1. anti-Ruddlesden-Popper OSb₂Sr₄: r2SCAN+rVV10 volume per atom 30.2 A^3/atom
2. Cr₂O₆V (No. 33): r2SCAN+U volume per atom 9.7 A^3/atom
3. Bi₂O₂S (bismuth oxysulfide) (No. 139): vdW-DF-cx volume per atom 17.5 A^3/atom
4. HfHo₃N₄ (No. 221): r2SCAN volume per atom 13.4 A^3/atom
5. LaB₃O₆ (lanthanum metaborate) (No. 9): HSE06 volume per atom 8.7 A^3/atom [experimental value: LaB3O6 (C2/c): volume = 10.53 Å³/atom (diffraction)]
6. AgCl₆Tc (No. 2): r2SCAN+rVV10 volume per atom 22.4 A^3/atom
7. EuFPZn (No. 129): r2SCAN volume per atom 17.5 A^3/atom
8. Li4MgWO6 (C2): r2SCANh volume per atom 8.9 A^3/atom
9. Na₄Ni₅O₁₀ (No. 12): r2SCAN+U volume per atom 10.1 A^3/atom
10. Ba₂HfO₆Sn (No. 123): HSE06 volume per atom 14.3 A^3/atom
11. CeMgIrIn3 (Cmcm): r2SCAN volume per atom 23.5 A^3/atom
12. B₉ClO₁₃ (No. 5): r2SCAN+rVV10 volume per atom 10.1 A^3/atom
13. WMoF6 (R-3): r2SCAN+U volume per atom 14.2 A^3/atom
14. AgTaO₃ (silver tantalate) (No. 148): r2SCAN volume per atom 13.6 A^3/atom [experimental value: AgTaO3 (R3c): volume = 12.10 Å³/atom (diffraction)]
15. I₆MgNb (No. 22): r2SCAN+rVV10 volume per atom 36.4 A^3/atom
16. Ga₂SSe (No. 186): r2SCAN+rVV10 volume per atom 23.1 A^3/atom
17. CsPd3Tl3Pb2 (P-3m1): r2SCAN volume per atom 29.7 A^3/atom
18. KCrPO4 (Pmn21): r2SCAN volume per atom 15.1 A^3/atom
19. BSW (No. 164): r2SCAN+rVV10 volume per atom 13.3 A^3/atom
20. AsCd₃I₃ (No. 8): r2SCAN+rVV10 volume per atom 36.9 A^3/atom
21. cubic potassium hexabromoselenate: PBE volume per atom 34.0 A^3/atom [experimental value: volume = 30.91 Å³/atom (diffraction)]
22. cubic perovskite thallium cadmium fluoride: PBE volume per atom 18.1 A^3/atom
23. AlCd₂O₆Sb (No. 14): r2SCAN volume per atom 10.9 A^3/atom
24. Mn2Rh2B (P4/mmm): r2SCAN volume per atom 13.2 A^3/atom